First-principles data

1. IrMn2, thin film exposing the (010) face, roughly 7 Å in thickness, outermost Ir sites occupied by Co: DFT-r2SCAN density of states within about 0.2 eV of the Fermi level 0.479 states/eV per atom, spin polarisation near the Fermi level 1.30 %, largest spin moment on one atom 4.178 μB
2. K2IrBr6 (space group C2/m), (001) surface, 11.9 Å film: DFT-r2SCAN work function 5.9 eV
3. monoclinic Sr2SiO4, substitutional H impurity at the O site (H_O) (site 3 of 4), substituted fraction x = 1/16: DFT-HSE06 calculated widest gap near the Fermi level 3.821 eV, calculated gap between filled and empty levels 1.914 eV, net spin moment of the cell 1 μB, largest spin moment on one atom 0.079 μB
4. Fr2Pd3Te4 (space group Fmmm), (110) surface, 6.0 Å film: DFT-HSE06 ionization potential 3.5 eV
5. Ga5Ba, thin film exposing the (10-10) face, roughly 8 Å in thickness, outermost Ga sites occupied by Pt: DFT-HSE06 (remark: doubtful) density of states within about 0.2 eV of the Fermi level 0.352 states/eV per atom
6. ZnPt2Si2 (space group C2/m), substitutional Ge impurity at the Si site (Ge_Si), doped with 25% germanium: DFT-r2SCAN lattice constant a 5.535 Å, lattice constant b 6.875 Å, lattice constant c 4.523 Å, mean distance from the doped site to its 7 nearest neighbours 2.593 Å, change in volume per atom 1.974 %
7. YSrSe2F (space group P4/nmm), (100) slab, 4.1 Å thick film: HISS electron affinity 3.2 eV
8. zinc blende ZnTe, substitutional Cd impurity at the Zn site (Cd_Zn), doped with 6.25% cadmium: DFT-HSE06 calculated widest gap near the Fermi level 2.094 eV, calculated gap between filled and empty levels 2.094 eV [experimental value: undoped ZnTe (F-43m): band gap 2.26 eV]
9. AgCl (space group R3m): PET-MAD-S 1.6 (machine-learned potential) energy of formation -0.6 eV per atom [experimental value: AgCl (Fm-3m): formation enthalpy -30.36 kcal/mol (298.15 K)]
10. GaCoMnNb (space group F-43m): DFT-PBEsol lattice constant a 5.873 Å
11. Ti5Zr3N8 (space group R-3m): DFT-r2SCAN density of states within about 0.4 eV of the Fermi level 0.387 states/eV per atom
12. HgZnCd2Se2Te2 (space group Cm): OFR2 (remark: doubtful: it includes the strain energy of another functional's geometry) energy of formation -0.4 eV per atom
13. TaNa2CsS4 (space group I-42m): DFT-HSE06 calculated widest gap near the Fermi level 3.569 eV, calculated gap between filled and empty levels 3.569 eV
14. HgCdTl4Se4 (space group P2/m): PET-MAD-S 1.6 (machine-learned potential) highest zone-centre vibration of the computed cell 265.1 cm⁻¹, energy of mixing from Tl2HgSe2 and Tl2CdSe2 in the Pbam structure -0.056 meV/atom
15. NiCoCuO4 (space group Imma): DFT-HSE06 (remark: doubtful: a missing or small moment may come from starting with too little spin, or none) calculated widest gap near the Fermi level 0.707 eV, calculated gap between filled and empty levels 0.707 eV
16. Al5Mn2V (space group I4/mmm), neutral vanadium vacancy (Vac_V), 32 atoms per supercell, pure elements as reference: MACE-MPA-0 (machine-learned potential) defect formation energy 0.9 eV